formula  space group  method  calculated bandgap energy [eV]  measured
V2GeAs3  C2/m  r2SCAN meta-GGA  0.00  -
Be4PoSe3  P3m1  r2SCAN+rVV10  1.39  -
Ba2ZrTiS6  Pc  an optimally tuned hybrid with spin-orbit coupling  1.43  -
Rh2Pd6Zn6Te  P4mm  r2SCAN meta-GGA  0.00  -
Hf2Ga  P63/mmc  r2SCAN meta-GGA  0.00  Hf2Ga (C16 (Al2Cu type), I4/mcm): band gap = 0 eV (a metal, no gap)
MgZnSi2N4  Pc  HSE06 hybrid DFT  5.02  -
zircon (ZrSiO4)  -  HSE06 hybrid DFT  6.45  band gap = 6.5 eV (body-centred tetragonal, approximate)
bismuth(III) telluride  P-3m1  r2SCAN+rVV10  0.86  Bi2Te3 (R-3m): band gap = 0.15 eV (0 K)
PdRuSbTe3  Pm  r2SCAN+rVV10  0.00  -
W2Te3Se  P-6m2  r2SCAN+rVV10  0.34  -
GeTeO5  P21/c  HSE06 hybrid DFT  2.44  -
Na3PO3S  R3c  r2SCAN meta-GGA  4.73  -
Pd9Au2Hg2InSb2  P4mm  r2SCAN meta-GGA  0.00  -
CsCuZrS3  Cmcm  HSE06 hybrid DFT  1.52  band gap = 1.42 eV (diffuse reflectance)
NbSbO4  C2/c  r2SCAN meta-GGA  2.46  NbSbO4 (Pna21): band gap = 3.1 eV (powder, diffuse reflectance)
Na2Si6O13  P21/c  HSE06 hybrid DFT  6.71  -
LiSr4AsTe2Se  P63/mmc  r2SCAN+rVV10  1.70  -
Sc4Hf3ZrFe16  Cmm2  r2SCAN meta-GGA  0.00  -
SrLaMg2O3F3  Pmc21  HSE06 hybrid DFT  6.23  -
CuAu7(SeO3)8  P-1  HSE06 hybrid DFT  0.94  -
ZnBe2S3  Cc  HSE06 hybrid DFT  4.52  -
BaIn2SiSe2S4  P31  HSE06+D3  3.02  -
FeIrTa2O8  Imm2  r2SCAN+U  0.79  -
MgBeSiC2  P3m1  HSE06+D3  2.20  -